DFT results

Task: estimate the r2SCAN+rVV10 result for Sc5InSn3Se12 in P3m1.
Answer: magnetic moment 0.00 μ_B/atom

Q: What does hybrid DFT (HSE06) give for Ga2Ge2S7 in Imm2?
A: The calculated band-gap energy is 2.36 eV.

Q: What does r2SCAN+rVV10 give for CaGa2Si2As2 in P-3m1?
A: The compression modulus is 73 GPa.

Task: estimate the DFT (r2SCAN) result for double perovskite Ca2MgIrO6.
Answer: largest local moment 1.14 Bohr magnetons, net magnetization 0.00 T and E(lowest non-FM order) − E(FM) -53 meV per magnetic atom

Task: estimate the DFT (r2SCAN) result for the (010) surface of Bi14O20(SO4) in Cm.
Answer: surface formation energy 0.64 J m⁻²

Task: estimate the DFT (r2SCAN) result for ordered Ta0.5Nb0.5N in P-6.
Answer: lowest intraband plasma frequency over all polarization directions 2.91 eV, largest principal plasma frequency 3.10 eV, resistivity × mean free path (ρλ) 39.0 10⁻¹⁶ Ω m², minimum ρλ over the transport axes 37.4 10⁻¹⁶ Ω m², (ρλ)_max (worst axis) 39.9 10⁻¹⁶ Ω m² and rms group velocity of electrons at the Fermi energy 6.66 10⁵ m/s

Task: estimate the hybrid DFT (HSE06) result for LiMoO2 in P-1.
Answer: formation energy per atom -1.96 eV atom⁻¹

Task: estimate the r2SCAN+rVV10 result for HfW2O8 in P-31c.
Answer: calculated band-gap energy 4.02 eV

Q: What does r2SCAN+rVV10 give for Ag9Si2O8(NO3) in P1?
A: The magnetic moment is 0.00 μ_B/atom.

Q: What does r2SCAN+rVV10 give for Dy2Se5 in Cmcm?
A: The average volume per atom is 22.8 Å3/atom.

Q: What does r2SCAN+rVV10 give for AgCuHgZnBr6 in C2?
A: The pressure derivative of the average refractive index (dn/dP) is 38.51 10⁻³ per GPa, the largest stress-optical coefficient is 134.9 per TPa, the maximum M2 (longitudinal acoustic mode) is 94.87 10⁻¹⁵ s³/kg and the largest Brillouin scattering figure of merit n⁷p²/ρv is 1412.7 10⁻⁹ m² s/kg.

Q: What does r2SCAN+U give for PtVO4 in C2/m?
A: The compression modulus is 101 GPa.

Task: estimate the DFT (r2SCAN) result for Nb3W2S10 in P-3m1.
Answer: magnetic moment 0.00 μ_B/atom

Q: What does hybrid DFT (HSE06) give for Pb2FeOsO6 in I4mm?
A: The calculated direct gap Eg^dir is 2.45 eV, the mass per unit volume is 9.65 g/cm^3 and the decomposition energy (negative if stable) is 30 meV atom⁻¹.

Task: estimate the DFT (r2SCAN) result for V4S7 in P21/m.
Answer: reflectance at a wavelength of 58.4 nm from time-dependent density functional theory 11.0 %, reflectance at a wavelength of 30.4 nm from time-dependent density functional theory 0.06 %, attenuation length at a wavelength of 58.4 nm from time-dependent DFT 12.6 nm and attenuation length at a wavelength of 30.4 nm from time-dependent DFT 105.6 nm

Q: What does r2SCAN+rVV10 give for 2H-VS2?
A: The min ω_opt(Γ) is 31 cm⁻¹ and the maximum zone-center phonon frequency without the nonanalytic correction is 447 cm⁻¹.
When VS2 (P-3m1) is measured, the highest zone-centre phonon is 390 cm⁻¹ (powder, 5 K, far-infrared absorption in a CsI pellet).

Q: What does r2SCAN+U give for Sr2MnTiO6 in Fm-3m?
A: The net magnetization is 0.00 T.

Task: estimate the r2SCAN+rVV10 result for Cd5P2I4 in P31m.
Answer: average volume per atom 34.2 Å3/atom

Q: What does r2SCAN+U give for Bi2MnTiO6 in P1?
A: The compression modulus is 65 GPa.

Q: What does DFT (r2SCAN) give for LuZrPd6 in Fm-3m?
A: The compression modulus is 169 GPa.

Q: What does PET-MAD, by classical dynamics give for InN in Pbca (temperature: 1600)?
A: The mean CLTE, 300 K to 1600 K (MD, universal potential) is 6.4 ppm/°C.

Task: estimate the DFT (r2SCAN) result for InF3 in R-3c.
Answer: mass per unit volume 4.83 g/cm^3, decomposition energy (negative if stable) -920 meV atom⁻¹ and energy of cohesion 4.04 eV atom⁻¹
In experiments on it, the density is 4.39 g/cm³ (hexagonal, 298 K) and the cohesive energy is 4.31 eV per atom (heats of formation).

Task: estimate the DFT (r2SCAN) result for Li4Al3Ti3Nb5O25 in Cm.
Answer: mass per unit volume 3.99 g/cm^3, decomposition energy (negative if stable) 85 meV atom⁻¹ and energy of cohesion 6.30 eV atom⁻¹

Task: estimate the DFT (r2SCAN) result for Bi12AlO20 in I23.
Answer: average volume per atom 15.6 Å3/atom

Q: What does DFT (r2SCAN) give for Li3Ti3Ta2Co5Ge5 in R3m?
A: The modulus of elasticity in shear is 105 GPa and the modulus of elasticity is 261 GPa.

Task: estimate the DFT (r2SCAN) result for the (3 0 -1) facet of ordered In0.5Ga0.5As0.25P0.75 in C2.
Answer: surface formation energy 0.74 J m⁻²

Task: estimate the r2SCAN+rVV10 result for Cs2AgNbTe4 in Fddd.
Answer: compression modulus 16 GPa

Task: estimate the phonons at Γ and the response to a field (r2SCAN) result for Sc5Pt2Au3PbSn2Bi2 in Imm2 (temperature: 300, bands: hse06, carriers: holes, doping: 19).
Answer: zero-frequency dielectric constant ε(0) given to AMSET 24.9 and polar phonon effective energy ħω_eff 21 meV

Q: What does DFT (r2SCAN) give for the (1 1 0) facet of Ca6CSb2O in Fm-3m (remark: may be polar)?
A: The surface formation energy is 1.38 J m⁻².

Q: What does hybrid DFT (HSE06) give for CPN3 in I212121?
A: The magnetic moment is 0.00 μ_B/atom.

Task: estimate the r2SCAN+rVV10 result for the (211) surface of ReTeSe in F-43m (remark: may be polar).
Answer: surface formation energy 1.01 J m⁻²

Q: What does r2SCAN+rVV10 give for MoO2 in P63/mmc (temperature: 300)?
A: The r2SCAN Boltzmann-transport lattice thermal conductivity κl along the best-conducting direction at 300 K is 215.23 W/(m K), the average LTC at 300 K excluding isotope scattering, from r2SCAN Boltzmann transport calculations is 171.94 W/(m K), the 4ph scattering rate Γ_4ph normalised by the total rate for heat-carrying modes at 300 K (BTE with r2SCAN force constants) is 1.8 %, the r2SCAN BTE mean free path Λ50 at 50% thermal conductivity accumulation at 300 K is 176.9 nm, the lattice thermal conductivity κa at 300 K from r2SCAN BTE calculations is 215.23 W/(m K) and the κph(300 K) parallel to b from the Peierls–Boltzmann equation at the r²SCAN level is 215.23 W/(m K).